Simulation summary

According to GGA-PBE, HfSi2C3 (P63mc) has a density ρ of 6.063 g cm⁻³, a mean nearest-neighbor separation of 1.946 Å, a unit-cell edge length a of 3.237 Å, a c-axis lattice parameter of 16.34 Å and a mean Hf–neighbor distance (4 nearest neighbors) of 2.130 Å.

At the GGA-PBE level, MgZnSn2Se4 (Pm) (1 + 1 superlattice) shows a harmonic mean of the directional hole effective masses of 0.499 m_e.

According to GGA-PBEsol, PbSiSnGe (No. 6) (1 + 1 superlattice) has a ΔE_f of 0.25 eV/atom.

According to HSEsol, a two-dimensional crystal of cobalt dibromide has a largest local spin magnetic moment μ_spin of 2.632 Bohr magnetons.

According to GGA-PBEsol, MnCdSn2N2P2 (No. 156) (1 + 1 superlattice) has a density ρ of 5.779 g cm⁻³, a mean nearest-neighbor separation of 2.155 Å, a unit-cell edge length a of 3.334 Å, a c-axis lattice parameter of 14.77 Å, a mean Mn NN distance of 1.847 Å and a mean Cd NN distance of 2.235 Å.

At the PET-OMAD-S+D3(BJ) (machine-learned potential) level, K4BrClI2 (No. 11) (2 + 2 superlattice) shows an average volume per atom of 35.1 Å³ per atom.

At the GLLB-SC level, Sn2S3Te (No. 5) shows a conduction-band effective mass of 0.39 m_e.

At the GGA-PBEsol level, TiZrN2 (No. 187) shows an average volume per atom of 10.6 Å³ per atom.

At the GGA-PBE level, FeCoB2 (No. 51) (1 + 1 superlattice) shows a ΔE_f of -0.37 eV/atom.

According to DFT-LDA, a two-dimensional crystal of ScSbSeTe2 (two layers, turned 180°, Te over Sc) (remark: doubtful) has a work function φ of 5.84 eV.

At the PBEsol+D3 level, a two-dimensional crystal of stannic sulfide (two layers, turned 180°, S over Sn) shows an IP of 6.80 eV.

At the rev-vdW-DF2 level, IrPt (P-6m2) (3 + 3 superlattice) shows a mean density of states in a window of roughly ±0.4 eV centred on E_F of 1.396 states/eV per atom.

According to GGA-PBEsol, Nb2AsP (Pmm2) (1 + 1 superlattice) has a density ρ of 7.411 g cm⁻³, a mean nearest-neighbor separation of 2.548 Å, a unit-cell edge length a of 3.373 Å, a b-axis lattice constant of 3.377 Å, a c-axis lattice parameter of 11.47 Å and a mean P–neighbor distance (6 nearest neighbors) of 2.539 Å.

At the DFT-LDA level, rutile vanadium(IV) oxide (remark: doubtful: it includes the strain energy of another functional's geometry) shows a ΔE_f of -2.74 eV/atom. In the lab, it shows a formation enthalpy of -2.46 eV/atom (tetragonal).

At the PET-OMAD-S (machine-learned potential) level, tantalum diarsenide (No. 12) shows a ΔE_f of -0.52 eV/atom.

According to GGA-PBEsol, CsRbBr2 (P4/mmm) (1 + 1 superlattice) (remark: doubtful) has a harmonic mean of the directional hole effective masses of 1.121 m_e.

According to GGA-PBEsol, TiVCo4Sn2 (No. 129) (2 + 2 superlattice) has an average volume per atom of 13.3 Å³ per atom.

According to rev-vdW-DF2, a two-dimensional crystal of iron dibromide (two layers, turned 180°, Br over Br) has a mean density of states in a window of roughly ±0.2 eV centred on E_F of 0.937 states/eV per atom, a near-E_F spin polarization of -100 %, a largest local spin magnetic moment μ_spin of 3.451 Bohr magnetons and an interlayer binding energy E_b of the two sheets of 0.163 J m⁻².

According to r²SCAN, Sb2FeGaO6 (No. 146) (remark: not the ground state) has a largest local spin magnetic moment μ_spin of 4.086 Bohr magnetons.

At the GGA-PBEsol level, CoPd (No. 164) (2 + 2 superlattice) shows an orientation-averaged ρλ product of 7.444 10⁻¹⁶ Ω m², a product of resistivity and electron mean free path in the ab plane of 6.345 10⁻¹⁶ Ω m² and an out-of-plane (c-axis) ρλ product of 11.39 10⁻¹⁶ Ω m².

According to r²SCAN, a two-dimensional crystal of LuTlPI (two layers, turned 180°, Tl over Lu) (remark: doubtful) has a conduction band minimum below the vacuum level of 3.79 eV.

At the r²SCAN+D3(BJ) level, TaNbMo2S8 (Pm) (2 + 2 superlattice) shows a mean Nb–neighbor distance (6 nearest neighbors) of 2.451 Å and a mean Ta–neighbor distance (6 nearest neighbors) of 2.445 Å.

According to DFT-LDA, vacancy-ordered double perovskite rubidium hexachlorostannate(IV) (remark: doubtful: it includes the strain energy of another functional's geometry) has a ΔE_f of -1.69 eV/atom. Experimentally, Rb2SnCl6 (Fm-3m) has a formation enthalpy of -1529 kJ/mol (powder, 298 K, solution calorimetry).

At the r²SCAN level, a two-dimensional crystal of tungsten(IV) selenide (two layers, turned 180°, Se over a hollow) shows a calculated direct band gap of 1.728 eV.